B20-type manganese monogermanide; rSCAN; density of states within about 0.2 eV of the Fermi level: 0.387 states/eV per atom; spin polarisation near the Fermi level: -18.21 %; largest spin moment on one atom: 2.429 μB [measured: ordered moment = 1.83 μB (B20 cubic, for Mn, 10 K, neutron powder diffraction)]
monoclinic Si4CGe3 (Cm), (010)-oriented surface, 9.2 Å slab; PBE; density of states within about 0.2 eV of the Fermi level: 0.264 states/eV per atom
orthorhombic VMnAlB2 (Amm2), (010)-oriented surface, 5.8 Å slab; PBEsol (remark: doubtful); density of states within about 0.2 eV of the Fermi level: 0.794 states/eV per atom
monoclinic TaW3Ag (Cm), (010)-oriented surface, 4.6 Å slab; r2SCAN; density of states within about 0.2 eV of the Fermi level: 0.971 states/eV per atom
B27 titanium monosilicide, (010)-oriented surface, 9.1 Å slab; PBEsol; density of states within about 0.2 eV of the Fermi level: 0.587 states/eV per atom
high-temperature LaIr2Si2, (100)-oriented surface, 4.2 Å slab; PBEsol; density of states within about 0.2 eV of the Fermi level: 0.557 states/eV per atom
tetragonal TiAu2 (I4/mmm), (001)-oriented surface, 8.5 Å slab; WC; density of states within about 0.2 eV of the Fermi level: 1.114 states/eV per atom; spin polarisation near the Fermi level: 13.34 %; largest spin moment on one atom: 0.132 μB
monoclinic VNbSe4 (P21/c), (001)-oriented surface, 11.5 Å slab; r2SCAN; density of states within about 0.2 eV of the Fermi level: 0.418 states/eV per atom; spin polarisation near the Fermi level: 26.31 %; largest spin moment on one atom: 1.532 μB
Sr2CuO3 (Immm); SCAN; density of states within about 0.2 eV of the Fermi level: 0.111 states/eV per atom
manganese monoantimonide (MnSb), (11-20)-oriented film, ~8 Å thick, outermost Mn replaced by Ni; r2SCAN; density of states within about 0.2 eV of the Fermi level: 0.644 states/eV per atom; spin polarisation near the Fermi level: -12.35 %; largest spin moment on one atom: 3.359 μB
fcc elemental silver; LDA; density of states within about 0.2 eV of the Fermi level: 0.277 states/eV per atom; mean Fermi velocity: 13.82 10⁵ m/s
rhombohedral lithium iron dioxide (LiFeO2) (R-3m), (11-20)-oriented surface, 5.6 Å slab; PBEsol; density of states within about 0.2 eV of the Fermi level: 0.421 states/eV per atom; largest spin moment on one atom: 3.162 μB